PET-OMAD-S (machine-learned potential) gives InAu<sub>12</sub>Si (R-3, rhombohedral) a volume of 17.2 Å³/atom.
hybrid DFT (HSE06) predicts that Zn<sub>3</sub>ZrHfSc (I4/mmm, tetragonal) has a volume of 18.4 Å³/atom.
hybrid DFT (HSE06) predicts that Ta3NbB4 (Pm-3m) has a volume of 12.0 Å³/atom.
DFT (r2SCAN) gives InV<sub>2</sub> (I4/mmm, tetragonal) a volume of 15.9 Å³/atom.
DFT (PBEsol) predicts that Fe6Co5NiPt2 (Amm2) has a volume of 11.6 Å³/atom.
PET-OMAD-S (machine-learned potential) gives Cd3Zn3S2Te2Se2 (Pm) a volume of 25.8 Å³/atom.
DFT (PBEsol) gives AlB<sub>4</sub>N<sub>4</sub>P (Cm, monoclinic) a volume of 7.8 Å³/atom.
hybrid DFT (HSE06) gives ZnBe<sub>3</sub>SeTe<sub>3</sub> (Pmm2, orthorhombic) a volume of 22.4 Å³/atom.
PET-MAD-S 1.6 (machine-learned potential) gives TaFr<sub>2</sub>Cl<sub>6</sub> (Fm-3m, cubic) a volume of 30.9 Å³/atom.
PET-OMat-S (machine-learned potential) gives FeTiP (P-62m, hexagonal) a volume of 12.2 Å³/atom.
DFT (PBEsol) predicts that SnAu (P4/mmm, tetragonal) has a volume of 21.2 Å³/atom. When SnAu (P63/mmc) is measured, the volume is 22.35 Å³/atom (diffraction).
rigid-ion Morse (force field) gives Co<sub>2</sub>Ge<sub>3</sub>O<sub>8</sub> (C2/m, monoclinic) a volume of 10.6 Å³/atom.